Computed values

[PBE+D3(BJ)] PbC7 (P-6m2): energy of formation = 2.78 eV/atom
[PBE0@PBE] YLuTa2O8 (C2), +2% uniaxial strain along [010]: calculated band gap = 6.71 eV
[SevenNet-0 (machine-learned potential)] zinc-blende gallium(III) arsenide (F-43m): bulk modulus = 58 GPa; vs measured: bulk modulus 74.66 GPa (298 K, isothermal)
[DFT-PBEsol] ordered Cd0.5Zn0.5Se (P6_3mc), under biaxial strain of +3% in the (0001) plane: lattice constant a = 4.253 Å, lattice constant c = 13.37 Å, density = 5.321 g/cm³, mean distance to the nearest neighbour = 2.516 Å, shortest distance from Se to its first shell of neighbours = 2.446 Å, longest distance from Se to its first shell of neighbours = 2.636 Å
[DFT-PBEsol] TiPtPd2Si4 (Pm): energy of formation = -0.60 eV/atom
[SevenNet-l3i5+D3(BJ) (machine-learned potential)] ordered W0.75Mo0.25S0.75Se1.25 (P3m1), -3% [11-20] uniaxial strain: energy relative to the unstrained cell = 7.332 meV/atom, uniaxial stress, positive in tension = -4.153 GPa
[DFT-PBEsol] NiAs-type nickel(II) telluride, under biaxial strain of -1% in the (0001) plane: density of states within about 0.2 eV of the Fermi level = 0.588 states/eV per atom, mean Fermi velocity = 4.967 10⁵ m/s, energy relative to the unstrained cell = 2.324 meV/atom, mean in-plane stress, positive in tension = -2.090 GPa
[MS2] MnMoN2 (P-6m2) (remark: not the ground state): density of states within about 0.2 eV of the Fermi level = 0.467 states/eV per atom, mean Fermi velocity = 1.681 10⁵ m/s, spin polarisation near the Fermi level = 53.29 %, largest spin moment on one atom = 2.965 μB
[HSE06@PBE] In3Al3PAs5 (P3m1), under biaxial strain of +1.5% in the (0001) plane: calculated band gap = 1.31 eV
[PBE+D4] K2CaC2O6 (R-3m), -3% biaxial strain in the (0001) plane: mean electron mass = 0.83 m_e
[PBE+D3] AgIn2S4 (I4/mmm): density of states within about 0.2 eV of the Fermi level = 0.755 states/eV per atom
[DFT-PBEsol] ordered SnSe0.5Te0.5 (R-3m), under 3 GPa: lattice constant a = 4.261 Å, lattice constant c = 20.70 Å, density = 6.797 g/cm³, mean distance to the nearest neighbour = 2.971 Å, shortest distance from Te to its first shell of neighbours = 3.076 Å, longest distance from Te to its first shell of neighbours = 3.076 Å
[SevenNet-0 (machine-learned potential)] ScGa2AlO6 (R3): energy of formation = -2.56 eV/atom
[GFN1-xTB (tight binding)] GaAl4As4Sb (R3m), -0.8% biaxial strain in the (0001) plane: energy relative to the unstrained cell = 1.104 meV/atom, mean in-plane stress, positive in tension = -0.991 GPa
[DFT-PBEsol] ordered NiGe0.5Si0.5 (P2_1), under biaxial strain of +2.4% in the (001) plane: volume = 12.1 Å³/atom
[PBE+D3(BJ)] AsSb3SeTe5 (Cm): energy of formation = -0.05 eV/atom
[DFT-r2SCAN] BaAl2ZrO6 (R32): calculated band gap = 3.50 eV
[MACE-MPA-0+D3(BJ) (machine-learned potential)] PbSnPAs (R3m): volume = 31.9 Å³/atom
[DFT (LDA)] AlCu (P4/mmm): volume = 12.6 Å³/atom; vs measured: AlCu (C2/m): volume 14.03 Å³/atom (diffraction)
[revPBE] Pd6Ge2Si (P-6): calculated band gap = 0.00 eV
[PBE+U] monazite-type lead chromate: lattice constant a = 6.907 Å, lattice constant b = 7.597 Å, lattice constant c = 8.853 Å, β of the conventional cell = 126.6 °; vs measured: b = 7.438 Å (single crystal, single-crystal X-ray diffraction, on the paper's own axes)
[DFT-PBE] ordered Sr0.5Ca0.5TiO3 (P4/mmm): volume = 11.9 Å³/atom
[DFT-PBEsol] Mg5ZnO6 (C2/m): mean electron mass = 0.33 m_e
[MACE-MPA-0 (machine-learned potential)] Mn3Cd3O8 (C2/m): lowest optical phonon at the zone centre (negative if imaginary) = -246.9 cm⁻¹